Calculated properties

Q: What does revPBE give for Pt2SiGe3 [#8]?
A: The DOS within ~0.2 eV of EF is 0.339 states/eV per atom.

Q: What does RPBE give for Pt [Fm-3m]?
A: The average volume per atom is 15.9 A^3/atom.
As measured, Pt (Fm-3m) has a volume of 15.08 Å³/atom (diffraction).

Task: estimate the DFT (PBE) result for Dy2Ni3B6 [#65].
Answer: a-axis length 7.713 Å, b-axis lattice constant 8.647 Å and c-axis lattice parameter 3.472 Å

Task: estimate the DFT (PBEsol) result for Ni3Cu3Sn2 [#38] (-0.75% biaxial strain parallel to (001)).
Answer: longest Sn bond length in the first coordination shell 2.703 Å and strain component in the direction normal to (001) 0.804 %

Q: What does DFT (PBEsol) give for bismuth antimonate [#14]?
A: The a-axis length is 5.748 Å, the b-axis lattice constant is 8.580 Å, the c-axis lattice parameter is 7.734 Å, the ρ is 7.400 g/cm³, the average nearest-neighbor distance is 1.998 Å and the β (conventional cell) is 111.7 °.

Q: What does DFT-LDA give for Pb4Hg4S7Se [#8]?
A: The average volume per atom is 27.6 A^3/atom.

Q: What does PBE+D3(BJ) give for stannic sulfide [#227]?
A: The conduction-band effective mass is 0.39 m_0.

Q: What does DFT (PBE) give for PbGeSSe [#123]?
A: The average volume per atom is 25.5 A^3/atom.

Q: What does rigid-ion Morse (force field) give for Zr3GeO8 [#71] (remark: without LO-TO splitting)?
A: The highest-frequency Γ mode without LO–TO splitting is 1000 cm⁻¹.

Q: What does DFT (r2SCAN) give for a two-dimensional (2D) nanosheet of moly disulfide (constrained to the MoSe2 lattice)?
A: The electron affinity χ is 5.06 eV.

Q: What does DFT (PBE) give for B2 MgAg [#221]?
A: The DOS within ~0.2 eV of EF is 0.294 states/eV per atom and the average electron speed at the Fermi level is 12.80 10⁵ m/s.

Task: estimate the GW (G₀W₀@PBE) result for alpha-quartz silicon(IV) oxide [#154].
Answer: calculated Eg 9.02 eV
In experiments on it, the band gap is 9.0 eV (quartz, approximate).

Q: What does DFT (PBEsol) give for In3GaP2As2 [Pm]?
A: The average volume per atom is 25.4 A^3/atom.

Q: What does rVV10 give for germanous chloride [#164]?
A: The G_VRH is 10.65 GPa, the E_VRH is 27.49 GPa, the single-crystal elastic constant C11 is 49.83 GPa, the single-crystal elastic constant C12 is 16.14 GPa and the single-crystal elastic constant C13 is 13.46 GPa.

Task: estimate the DFT (r2SCAN) result for Ca3MnNiO6 [R-3c].
Answer: calculated E_CBM − E_VBM over the mesh k-points only (may exceed the true Eg, taken as 0 if below 0.1 eV) 2.22 eV

Task: estimate the DFT-LDA result for SnGe9 [#160].
Answer: a-axis length 4.042 Å, c-axis lattice parameter 49.55 Å, ρ 5.488 g/cm³ and average nearest-neighbor distance 2.450 Å

Q: What does DFT (PBEsol) give for InMnF4 [#215]?
A: The net spin moment is 0.00 μ_B/atom.

Task: estimate the DFT (r2SCAN) result for InTaSe4 [#187] (at 2 GPa).
Answer: calculated Eg 0.00 eV

Task: estimate the DFT-LDA result for ZrMoCN [#156] (uniaxial strain ε = -3% along [0001]) (remark: doubtful).
Answer: strain energy Es 9.993 meV atom⁻¹

Task: estimate the DFT-LDA result for SnCdSSe [#160].
Answer: average volume per atom 22.3 A^3/atom

Task: estimate the DFT (r2SCAN) result for hafnium zirconate [#59].
Answer: enthalpy of formation -3.83 eV atom⁻¹

Task: estimate the PBE+SOC result for rock salt manganous sulfide [#225] (constrained to the CdS lattice).
Answer: net spin moment 2.46 μ_B/atom

Q: What does DFT (PBE) give for DyPtBi [F-43m]?
A: The average volume per atom is 26.0 A^3/atom.

Q: What does PET-OMat-S (machine-learned potential) give for Nb5P6 [P63/mcm]?
A: The average volume per atom is 17.2 A^3/atom.